Calculated properties

r2SCAN+rVV10 run on Ca₄HfP₂Se₃ [R3̄m] finished: volume = 24 Å³/atom
r²SCAN run on NbCoGe [Pnma] finished: volume = 14 Å³/atom
r2SCAN+rVV10 run on SrLuMgGa₂S₆F [P312] finished: volume = 23 Å³/atom
r²SCAN run on Ca₅Ta₄O₁₅ [P3̄m1] finished: volume = 13 Å³/atom
r2SCAN+rVV10 run on NaIn6Sb6 [R-3m] finished: volume = 34 Å³/atom
r2SCAN+rVV10 run on TeSe3 [P3121] finished: volume = 28 Å³/atom
r²SCAN run on Ni₃Pt₂Te [P4/nmm] finished: volume = 16 Å³/atom
r²SCAN run on Ac₄Be₃O₉ [R32] finished: volume = 14 Å³/atom
r²SCAN run on La₂O [P4/mmm] finished: volume = 23 Å³/atom
r²SCAN run on K₂Zr₆O₄N₅ [C2/m] finished: volume = 15 Å³/atom
HSE run on Cd2Ta2O7 [Fd-3m] finished: volume = 13 Å³/atom; vs lab value: volume 12.71 Å³/atom (diffraction)
r²SCAN run on sinoite (Si₂ON₂) finished: volume = 12 Å³/atom; vs lab value: volume 11.70 Å³/atom (diffraction)